Computed values

Compound	Symmetry	Theory	Magnetic moment [μB/atom]	measured
Pd4Ni5	#139	r²SCAN	0.61	-
U2Rb2CsO7	#63	r2SCAN+U	0.08	-
PuCe3O7	#63	r2SCAN+U	0.55	-
NbVNiPt	Pmmm	r²SCAN	0.00	-
RuMn3La4Si4	#115	r²SCAN	0.16	-
LiCr5Te8	F-43m	r2SCAN+rVV10	1.07	-
PtCo	#51	r²SCAN	1.28	PtCo (P4/mmm): saturation moment per atom 1.2 μB (magnetization)
V2PaGaO8	#65	r²SCAN	0.00	-
Ni14CoTa	#38	r²SCAN	0.59	-
TaTiCe2N5	#36	r²SCAN	0.17	-
hematophanite (Fe3Pb4O8Cl)	-	r2SCAN+U	0.00	-
Fe2Fr3Cl8	#12	r2SCAN+U+rVV10	0.69	-
MoPaScO6	#163	r²SCAN	0.22	-
NpBa4S6	#167	r2SCAN+rVV10	0.27	-
LaY2Mg	P4mm	r²SCAN	0.00	-
CaCuP2O7	P21/c	r²SCAN	0.00	-
NiCr3N	#11	r²SCAN	0.00	-
IrPtAgO6	#163	r²SCAN	0.00	-
Pu2MgK3O9	#164	r²SCAN	0.07	-
SnMnSr2O6	#225	r2SCAN+U	0.00	-
SnMnTlBr5	#15	r2SCAN+U+rVV10	0.00	-
IrRh4Y5	#123	r²SCAN	0.02	-
Ru5V4Li	#123	r²SCAN	0.10	-
CdV2P4O14	#2	r2SCAN+U	0.19	-